Calculated properties

r²SCAN+rVV10 predicts that MgCuO2 [C2/m, #12] has a calculated minimum vertical gap between the valence and conduction bands of 1.75 eV. r2SCAN gives ZrUC2 [R-3m, #166] (NSP calculation) a density ρ of 10.39 g/cm3, a cohesive energy (E_coh) of 7.22 eV atom⁻¹ and a DOS at the Fermi level of 0.648 per eV per atom. r2SCAN gives C15 Fe2Zr a maximum local magnetic moment of 2.51 μ_B, a magnetic polarization J of 0.93 T, a Fermi-level spin polarization magnitude of 11 % and a lowest energy among non-FM spin configurations, referenced to FM of 151 meV per magnetic atom. Experimentally, Fe2Zr (Fd-3m) has an ordered moment of 1.56 μB (MgCu2 type, for Fe) and a saturation moment per atom of 1.04 μB (cubic Laves, polycrystal, 4.2 K, saturation magnetization). r2SCAN gives AuTm [Cmcm, #63] an average volume per atom of 23 Å³ per atom. Experiment gives AuTm (Pm-3m) a volume of 21.73 Å³/atom (diffraction). an optimally tuned hybrid with spin-orbit coupling gives Li2Ba2Se3 [R-3m] a calculated band gap of 3.8 eV. HSE06+D3 predicts that BiK3O3 [I-43m, #217] has an average volume per atom of 21 Å³ per atom. r2SCAN predicts that the (110) surface plane of Cu4Ge [I4/m, #87] has a work function of 4.7 eV. RPBE gives the (021) surface plane of Zn9Ni3Sc [C2/m, #12] (slab: large) an adsorption energy of atomic chlorine at the GGA-RPBE level of -1.62 eV. HSE06 gives potassium silver carbonate (KAgCO3) [Ibca, #73] a calculated minimum vertical gap between the valence and conduction bands of 3.82 eV and a calculated E_gap with SO coupling of 3.79 eV. r²SCAN+rVV10 predicts that CIPS (CuInP2S6) [Cc] has a density ρ of 3.42 g/cm3, an energy above the convex hull of competing phases of 1 meV atom⁻¹ and a cohesive energy (E_coh) of 3.67 eV atom⁻¹. r2SCAN predicts that IrGaSrO6 [P312, #149] (remark: the crystal is unstable) has an O2 release energy of -1.55 eV per molecule. r²SCAN+rVV10 predicts that Co2CrTi3 [P-3m1, #164] (remark: the magnetic order is undecided) has a maximum local magnetic moment of 1.17 μ_B, a magnetic polarization J of 0.22 T, a Fermi-level spin polarization magnitude of 19 % and a lowest energy among non-FM spin configurations, referenced to FM of 1 meV per magnetic atom. r²SCAN+rVV10 gives Sc4As3Se [Cmmm, #65] an average volume per atom of 20 Å³ per atom. PBEsol gives GaTa3C [Cmcm, #63] a net magnetization of 0.0 μB/atom. r2SCAN predicts that the (01-15) surface plane of ZnPd4 [R-3m, #166] has a work function of 5.0 eV. r2SCAN gives Sn2Ga4RuGd2 [I4/mmm, #139] a maximum local magnetic moment of 7.11 μ_B, a magnetic polarization J of 0.00 T, a Fermi-level spin polarization magnitude of 0.00 % and a lowest energy among non-FM spin configurations, referenced to FM of -15 meV per magnetic atom.